Calculated properties

Zn₂HfO₄ in Fd3̄m, cubic; PBE; computed smallest direct gap: 2.538 eV
Na₂Zn₂O₃ in P2₁/c, monoclinic, (100) in-plane biaxial strain of -1.2%; HSE06@PBE; computed smallest direct gap: 2.840 eV
MoSSe, two-dimensional crystal; WC; computed smallest direct gap: 1.705 eV
beta-Si3N4 in P63/m; PBEsol; computed smallest direct gap: 4.394 eV; vs experiment: Si3N4 (c (cubic), Fd-3m): band gap 4.8 eV
beta-GaS in P63/mmc, +1.5% biaxial strain in the (0001) plane; PBE+D3(BJ); computed smallest direct gap: 1.320 eV; vs experiment: unstrained GaS (P63/mmc): smallest direct gap 3.05 eV
Y₂OSe₂, two-dimensional crystal, lattice parameters set to Bi₂OSe₂ values; HSE06; computed smallest direct gap: 1.335 eV
Mg₂CdSnO₄ in Pm, monoclinic, at 2 GPa; PBEsol+D3 (remark: doubtful: it relaxed to a cell whose proportions differ from the given one's by over 8%); computed smallest direct gap: 0.711 eV
sodium bromide in Fm3̄m, cubic, lattice parameters set to AgBr values; SCAN; computed smallest direct gap: 5.272 eV; vs experiment: unstrained NaBr (NaCl structure, Fm-3m): band gap 7.5 eV (approximate value)